Simulation summary

We ran DD-r2SCANH on SnSiS₂Te₂ in #4 and found that its calculated E_gap is 2.48 eV. We ran DFT (PBEsol) on Tl₃NaFr₂Cl₆ in #38 and found that its lowest ω_opt(Γ) (< 0 if imaginary) is -100.3 1/cm, its average high-frequency dielectric constant is 3.328 and its long-wavelength index of refraction (isotropic average) is 1.824. When BiSr₂Br in #166 is calculated with HISS, the maximum phonon frequency at Γ (simulation cell) is 134.9 1/cm. We ran PET-MAD-S 1.6 (machine-learned potential) on Al₄Ga₂N₃As₃ in #8 (+1.6% uniaxial strain along [100], other dimensions held) (remark: doubtful: this method may have relaxed the cell to another structure than the given one; without LO-TO splitting) and found that its highest optical phonon frequency at Γ is 705 1/cm. When RbSiH₂ in #5 is calculated with DFT (r2SCAN), the a-axis lattice constant is 11.73 Å, the lattice constant b is 5.474 Å, the lattice parameter c is 7.988 Å, the volumetric mass density is 1.981 g/cm³, the mean nearest-neighbour (NN) spacing is 1.873 Å and the conventional unit-cell parameter β is 130.9 degrees. We ran hybrid DFT (HSE06) on ZnS in #186 (+0.5% uniaxial strain along [1-100]) and found that its lattice parameter c is 50.08 Å, its volumetric mass density is 4.044 g/cm³, its mean nearest-neighbour (NN) spacing is 2.350 Å, its shortest Zn–neighbor distance in the first coordination shell is 2.349 Å, its distance from zinc to the furthest atom in its first coordination sphere is 2.354 Å and its average strain perpendicular to the loading direction is -0.141 %. Experimentally, unstrained ZnS (16-layer polytype, P63mc) has a = 3.82, c = 50.08 Å (diffraction). Experimentally, unstrained ZnS (phase not stated) has a density of 4.04 g/cm³. We ran hybrid DFT (HSE06) on LaScCu2O4 in P-3m1 and found that its calculated lowest direct band-gap energy E_dir is 3.640 eV. When AlGa₂P₂As in #156 is calculated with MS0, the average electron effective mass is 0.38 mₑ. When ZnN₆ in #5 is calculated with PET-OMat-S (machine-learned potential), the E_form is 0.29 eV atom⁻¹. Measurements on ZnN6 (phase not stated) find a formation enthalpy of 50.8 kcal/mol. When SiSn in #38 is calculated with GFN1-xTB (tight binding), the lowest ω_opt(Γ) (< 0 if imaginary) is -32.43 1/cm. We ran HSE06+D3(BJ) on 1T-SnSe₂ in #164 and found that its calculated E_gap is 1.32 eV. Experimentally, it has a band gap of 1.03 eV (CdI2 type, single crystal, 77 K, indirect, forbidden transitions, phonon energy ignored, optical absorption edge). We ran BEEF-vdW on NbPtS2Se2 in P-3m1 (remark: doubtful: it relaxed to a cell whose proportions differ from the given one's by over 8%) and found that its E_form is -0.65 eV atom⁻¹. We ran evGW@r2SCAN on PdRb₂F₃Br in #38 and found that its calculated E_gap is 6.05 eV. We ran hybrid DFT (HSE06) on Ni₄PtCo in #10 (remark: doubtful: it relaxed to a cell whose proportions differ from the given one's by over 8%) and found that its average volume per atom is 12.2 Å^3/atom. When K2HOCl in P21/m (+2% uniaxial strain along [001]) is calculated with DFT (PBEsol), the average volume per atom is 20.7 Å^3/atom. When InKS in #62 is calculated with r2SCAN+SOC, the density of states N(E) averaged over approximately EF ± 0.4 eV is 0.164 states/eV per atom. When Ti2NbSi3 in P-6m2 is calculated with hybrid DFT (HSE06), the density of states N(E) averaged over approximately EF ± 0.2 eV is 0.335 states/eV per atom. When tetragonal ZnP₂ (+4.5% shear strain between [001] and [100]) is calculated with DFT-LDA, the calculated E_gap is 1.25 eV. Measurements on unstrained ZnP2 (P41212) find a band gap of 2.18 eV (single crystal, 293 K). We ran PET-OMat-S (machine-learned potential) on SrNaSCl in #160 (remark: without LO-TO splitting) and found that its highest optical phonon frequency at Γ is 217 1/cm. We ran DFT (PBEsol) on Al₃CoRu₂ in #123 and found that its bulk modulus B0 is 209 GPa. When MoW₃ in #166 is calculated with HISS, the density of states N(E) averaged over approximately EF ± 0.4 eV is 0.307 states/eV per atom. We ran r2SCAN+rVV10 on CuNi in #221 and found that its average volume per atom is 10.8 Å^3/atom. When AlGa₃N₃As in #6 (+2.4% biaxial strain in the (001) plane) is calculated with DFT (r2SCAN), the average volume per atom is 13.9 Å^3/atom. We ran optB88-vdW on YMg₂ in #139 and found that its Debye temperature from elastic wave velocities is 311.1 K.